Ge4C (space group R3m); GFN1-xTB (tight binding); mean atomic volume: 19.8 Å3/atom
Mo2Si (space group I4/mcm); DFT-PBEsol; mean atomic volume: 14.2 Å3/atom
NiPtIrZr (space group Pmmm); rMS-RPBEl; calculated band gap Eg: 0.00 eV
β-brass (ZnCu); DFT-PBEsol; bulk modulus K: 141 GPa [experiment: bulk modulus 116 GPa]
EuB2 (space group I4/mmm); DFT-PBEsol (remark: not the ground state); calculated band gap Eg: 0.00 eV
Cd3Be2Se2Te3 (space group Imm2), at 2 GPa; DFT-PBEsol (remark: doubtful); one-third of the trace of the high-frequency dielectric tensor: 8.079; static refractive index n(0) averaged over directions: 2.842
Zn2Cu2MgSr (space group P-3m1); DFT-HSE06; mean atomic volume: 20.2 Å3/atom
Sn3P4 (space group P-43m); MACE-MPA-0 (machine-learned potential); lowest optical-branch frequency at the BZ center (negative for an imaginary mode): 82.44 cm^-1
Al2CdBaSi (space group Imm2); DFT (LDA); near-Fermi-level density of states (DOS, window half-width ≈ 0.2 eV): 0.270 states/eV per atom
AlTe (space group R3m); r2SCAN+rVV10; mean atomic volume: 31.4 Å3/atom
CuCd2Ti6 (space group Fmmm), +2.25% uniaxial strain along [010], other dimensions held; PET-MAD-S 1.6 (machine-learned potential) (remark: without LO-TO splitting); highest Γ-point phonon frequency: 266 cm^-1
rock-salt scandium monoselenide (space group Fm-3m), +1% biaxial strain in the (001) plane; DFT (LDA) (remark: without LO-TO splitting); highest Γ-point phonon frequency: 261 cm^-1
Ga2In5P5As2 (space group R3m), +1.5% biaxial strain in the (0001) plane; DFT-r2SCAN; lowest optical-branch frequency at the BZ center (negative for an imaginary mode): 31.30 cm^-1
titania-II, +2.4% uniaxial strain along [010]; Buckingham (force field); mean atomic volume: 10.1 Å3/atom [experiment: unstrained TiO2 (P42/mnm): volume 10.39 Å³/atom (diffraction)]
pyrite-type platinum dinitride; r2SCAN+rVV10; calculated direct band gap: 1.901 eV
Ta5Pt (space group C2/m), +0.75% biaxial strain in the (100) plane; DFT-r2SCAN; near-Fermi-level density of states (DOS, window half-width ≈ 0.2 eV): 0.618 states/eV per atom; energy difference ΔE with respect to the unstrained lattice: 1.812 meV atom⁻¹; mean in-plane normal stress in the tension-positive convention: 2.151 GPa